First-principles data

According to RPBE, a neutral Si vacancy (VSi) (site 8 of 9) in monoclinic SnSi9 (space group Cm) (supercell of 30 atoms) (remark: doubtful: the moment doesn't fit the electron count, so bands are partly filled on this k-mesh) has a total magnetization of the cell of 0.673 μ_B and a maximum local spin moment of 0.289 μ_B.
At the PBE level, a free-standing 2D crystal of HfSSe shows an electron affinity χ of 5.74 eV.
At the LDA level, the (11-20) trigonal Al2PAs surface (space group P3m1) (slab thickness = 5.9 Å) (remark: doubtful: it includes the strain energy of another functional's geometry) shows a surface energy per unit area of 0.96 J m-2.
According to HSE06@PBE, a H substitutional on O (HO) (site 2 of 3) in monoclinic GeSi2O6 (space group C2) (4.17% H doping) has a computed widest band gap in the vicinity of the Fermi level of 2.710 eV, a computed HOMO-LUMO gap of 1.899 eV, a total magnetization of the cell of 1 μ_B and a maximum local spin moment of 0.211 μ_B.
Experimentally, BiTeI (P3m1) has a formation enthalpy of -0.2853 eV/atom (298 K, EMF data of Aliev and Babanly 2008). According to r²SCAN+rVV10, trigonal bismuth telluride iodide (space group P3m1) has a formation energy of -0.54 eV per atom.
According to PBEsol, a neutral Ga vacancy in ScGaAl2O6 (space group R3) (40-atom cell, from the pure elements) has a formation energy of 8.73 eV.
At the PET-OMat-S (machine-learned potential) level, the (010) surface of PtNiGeSi (space group P21/m) (5.4 Å film) shows a surface energy per unit area of 1.29 J m-2.
At the HSE06@PBE level, monoclinic AlGaIn2N4 (space group Pm) shows a computed energy band gap of 1.84 eV.
According to PET-OMat-S (machine-learned potential), an Au substitutional on Zn (AuZn) in chalcopyrite zinc tin phosphide (space group I-42d) (site fraction 1/8) has a ΔE_sub of 1.08 eV.
At the Stillinger-Weber (force field) level, Cd2ZnSeTe2 (space group Imm2) shows a max. Γ phonon freq. (computed cell) of 290.0 cm-1.
At the PET-OMat-S+D3(BJ) (machine-learned potential) level, trigonal SnZrHfSe6 (space group P312) shows a formation energy of -0.96 eV per atom.
According to PBE, neutral Te on the Ge site (TeGe) in a sheet of gallium germanium telluride (supercell of 24 atoms) has a thickness between the outermost atoms of 8.727 Å, an average outward relaxation of the first-neighbor shell around the defect of 0.302 Å and a maximum atomic displacement in the host lattice of 0.326 Å.
According to PBEsol, monoclinic GaIn3Te2Se2 (space group C2) has an average distance from In to its 4 nearest neighbors of 3.122 Å.
According to PET-OMat-S (machine-learned potential), the (101) surface of Bi2O2Se (space group I4/mmm) (11.2 Å film) has a surface energy per unit area of 0.37 J m-2.
According to r2SCAN, tetragonal WMoP2O10 (space group P4mm) has a maximum local spin moment of 1.341 μ_B and an alloy formation enthalpy from the P4/n parent compounds MoPO5 and WPO5 of 3.329 meV/atom.
According to MACE-MPA-0 (machine-learned potential), orthorhombic Pt5PdGe3 (space group Amm2) has a compression modulus of 186 GPa.